First-principles data

rhombohedral Zn₂NCl [#160] | PBE+D3(BJ) | average volume per atom: 17 Å3/atom
HfTe₂, nanosheet | LDA (remark: doubtful) | WF: 5.0 eV
Ba3N [P-31m], neutral N vacancy, 24-atom cell, Ba-rich | MACE-MPA-0 (machine-learned potential) | energy of formation: 0.5 eV
rhombohedral GeSb₂Te₄ [#166], Al replacing Ge, 1 of 4 replaced | PBEsol | mean density of states in a window of roughly ±0.4 eV centred on EF: 0.458 states/eV per atom
stage-1 LiC₆, (10-10) face, 3.7 Å thick film | PBE+D3 | mean density of states in a window of roughly ±0.2 eV centred on EF: 0.186 states/eV per atom
NiFe [P4/mmm] | PBE | net spin moment: 1.6 μ_B/atom [experiment: Fe0.5Ni0.5 (alloy, Fm-3m): saturation moment per atom = 1.69 μB (experimental value quoted from Swartzendruber et al.)]
rutile VO2 [P42/mnm], Ta substituting for V, under +1.6% of biaxial strain in the (001) plane, 1 in 8 | WC (remark: doubtful: it includes the strain energy of another functional's geometry) | substitution energy E_sub: -1.7 eV
rhombohedral K₄PtPd [#166] | PET-MAD-S 1.6 (machine-learned potential) (remark: without LO-TO splitting) | highest phonon wavenumber at q = 0 (without LO–TO splitting): 123 1/cm
tetragonal ZrO₂ [#137], P replacing O, 1 of 16 replaced | HSE06@PBE (remark: doubtful) | computed largest spacing between adjacent energy levels near the Fermi level: 1.399 eV [experiment: undoped ZrO2 (tetragonal, P42/nmc): band gap = 5.8 eV]
CoCu₂, (001) thin film, ~11 Å thick, outermost Cu replaced by Ag | PBEsol | nearest-neighbor distance averaged over all atoms: 2.449 Å | geometric thickness (center to center of the outermost atoms): 9.791 Å | distance from a substituted site to the nearest host atom in the film: 2.744 Å
cubic Ni [#225], (110) face, 14.7 Å thick film | PET-OMat-S (machine-learned potential) | surface energy per unit area: 2.4 J/m^2 [experiment: Ni (Fm-3m): mean surface energy = 1.82 J/m²]
tetragonal Zr₂AlN₃ [#139], (001) face, 20.0 Å thick film | r2SCAN | WF: 2.7 eV
cubic Sb₂Sn₂O₇ [#227] | LAK | harmonic mean of the directional hole effective masses: 2.680 mₑ
Nb2Mo2Se3S3 [Pm] | r2SCAN | average volume per atom: 19 Å3/atom
Mo4SSe7 [Cm], neutral Mo vacancy (site 3 of 4), 24-atom cell, from the pure elements | r2SCAN (remark: doubtful: it includes the strain energy of another functional's geometry) | energy of formation: 5.4 eV
monoclinic ordered MgI₁.₂₅Br₀.₇₅ [#8], nanosheet, 2 ML | HSE06@PBE | computed direct band gap: 4.685 eV